DFT results

With PET-MAD-S 1.6 (machine-learned potential), we obtain for Ru substituting for Ti in TiAl2 [Cmmm] (1 in 12) a substitution energy of 0.32 eV.

Calculations on Y2ScAlO6 [R-3] with r2SCAN meta-GGA yield a hole mass (harmonic mean over directions) of 0.994 m_e.

Calculations on the Cu_Mo defect in D019 MoCo3 (x_Cu = 16.7%) with DFT (PBEsol) yield a lattice constant a of 5.029 Å, a lattice constant c of 4.029 Å, a mean distance from the doped site to its 12 nearest neighbours of 2.503 Å and a change in volume per atom of -0.428 %.

Calculations on the C_N defect (next to 3 Nb and 3 Zr) in HfZrNb2N4 [P-6m2, no. 187] (1 out of 16) with DFT (PBEsol) yield a substitution energy of 1.59 eV.

With r2SCAN meta-GGA, we obtain for the Ge_Sb defect (8-fold site) in Cs6AlSb3 [P21/m, no. 11] (1 out of 12) a net spin moment of the cell of 1 μB and a largest spin moment on one atom of 0.269 μB.

Calculations on CsRbTeSe [P3m1, no. 156] with r²SCAN+rVV10 yield a calculated widest gap near the Fermi level of 0.902 eV and a calculated gap between filled and empty levels of 0.902 eV.

Calculations on the V_Mg^× defect (8-fold site) in Sr4Mg3Al [P4/mmm, no. 123] (supercell of 32 atoms) with r2SCAN meta-GGA yield a density of states within about 0.4 eV of the Fermi level of 0.737 states/eV per atom.

Calculations on the Ca_Na defect in NaLi2LaBi2 [C2/m, no. 12] (1 out of 4) with HISS yield a calculated widest gap near the Fermi level of 0.405 eV and a calculated gap between filled and empty levels of 0.000 eV.

With DFT (PBEsol), we obtain for the V_Ga^× defect in Cu2MnGaSe4 [I-42m, no. 121] (32-atom supercell, referenced to the pure elements) a formation energy of 2.33 eV.

Calculations on the (11-20) surface of Co3PdNi2 [P-6m2] (7.6 Å film) with vdW-DF2 yield a work function of 4.95 eV.

With HSE06 hybrid DFT, we obtain for the Ga_Ti defect in Ruddlesden–Popper Sr3Ti2O7 [I4/mmm, no. 139] (1 out of 8) a calculated widest gap near the Fermi level of 3.034 eV, a calculated gap between filled and empty levels of 0.000 eV and a largest spin moment on one atom of 0.135 μB. When undoped Sr3Ti2O7 (I4/mmm) is measured, the optical gap is 3.22 eV (taken as an indirect gap, at an unstated temperature, by photocurrent spectroscopy).

With r2SCAN meta-GGA, we obtain for the P_Te defect (3-fold site) in AgInZrTe3 [P-1, no. 2] (1 out of 18) (remark: doubtful) a substitution energy of 0.68 eV.

Calculations on the (11-20) surface of wurtzite MgS [P63mc] (10.1 Å film) with HSEsol yield a calculated band gap of 4.42 eV.

Calculations on the Al_Mg defect in Mg3Pd2Ag3 [P-62m, no. 189] (1 out of 9) with DFT (PBEsol) yield a density of states within about 0.4 eV of the Fermi level of 0.321 states/eV per atom.

Calculations on the Zn_Au defect in Sr2AuGe3 [Fmmm, no. 69] (1 out of 4) with DFT (PBEsol) yield a density of states within about 0.4 eV of the Fermi level of 0.287 states/eV per atom.

With r2SCAN meta-GGA, we obtain for Co5B2Si [Fmmm, no. 69] a density of states within about 0.4 eV of the Fermi level of 0.496 states/eV per atom, a spin polarisation near the Fermi level of -26.08 % and a largest spin moment on one atom of 1.267 μB.

Calculations on a MgAu2Ga(10-10) slab [P63/mmc, no. 194] (t_film = 11.4 Å) with r2SCAN meta-GGA yield a mean distance to the nearest neighbour of 2.639 Å, a distance between the film's outermost nuclei of 9.872 Å and a shortest distance between two atoms of 2.542 Å.

Calculations on the Sn_Al defect (next to 1 C and 3 N) in Al6C3N2 [R-3m, no. 166] (1 out of 24) with DFT-LDA (remark: doubtful) yield a net spin moment of the cell of 0.001 μB and a largest spin moment on one atom of 0.000 μB.

With TM, we obtain for a Ba2MgS2I2(100) slab [I4/mmm, no. 139] (t_film = 9.9 Å) (remark: doubtful: it includes the strain energy of another functional's geometry) a surface energy of 0.49 J/m².

With r2SCAN meta-GGA, we obtain for YScGe2 [Pmc21, no. 26] a density of states within about 0.4 eV of the Fermi level of 0.459 states/eV per atom.

With DFT (PBEsol), we obtain for ZrFe2OsB2 [Cmmm, no. 65] a formation energy of -0.48 eV per atom.

With HSE06 hybrid DFT, we obtain for MgZn3O4 [Cmmm, no. 65] a lattice constant a of 6.029 Å, a lattice constant b of 8.525 Å and a lattice constant c of 3.019 Å.

With HSE06 hybrid DFT, we obtain for a thin (001)-oriented layer of Pt2Cu (thickness ≈ 11 Å, Pd substituted for the outermost Pt) a density of states within about 0.2 eV of the Fermi level of 0.600 states/eV per atom.

Calculations on PdAu2Sn4 [C2/m] with r2SCAN meta-GGA yield a lattice constant a of 12.93 Å, a lattice constant b of 4.206 Å, a lattice constant c of 6.891 Å, a density of 10.04 g/cm³, a mean distance to the nearest neighbour of 2.735 Å and a β of the conventional cell of 120.7 °.